Simulation summary

[PET-OMAD-S (machine-learned potential)] GeSi2N4 [Pm], -1.5% biaxial strain in the (010) plane: volume = 10.8 Å³ per atom
[PBE] Chevrel Mo6LiS8: volume = 18.4 Å³ per atom
[PBE] HfZrGe2O8 [#21]: volume = 12.7 Å³ per atom
[PET-OMat-S+D3(BJ) (machine-learned potential)] Y6ScGaN8 [#12], -1% uniaxial strain parallel to [001]: volume = 13.3 Å³ per atom
[MEAM (force field)] MnCo3 [R-3m]: volume = 11.2 Å³ per atom
[PBE] In5AlP6 [#115], -1.2% uniaxial strain parallel to [001]: volume = 25.3 Å³ per atom
[EAM (force field)] theta-Al2Cu [#140], +3% isotropic strain within the (001) plane: volume = 15.3 Å³ per atom; vs experiment: unstrained Al2Cu (I4/mcm): volume 14.96 Å³/atom (diffraction)
[PBE] BeMg3O4 [#8]: volume = 10.8 Å³ per atom
[PBEsol] CoPd [R-3m], +0.75% biaxial strain in the (10-10) plane: volume = 12.9 Å³ per atom
[PBE+D3(BJ)] ZrTi2SnTe8 [#12]: volume = 28.1 Å³ per atom
[PET-MAD-S 1.6 (machine-learned potential)] NbMo3C2N2 [P3m1], +2.4% biaxial strain in the (0001) plane: volume = 10.8 Å³ per atom
[EAM (force field)] CuAl3 [#139]: volume = 15.6 Å³ per atom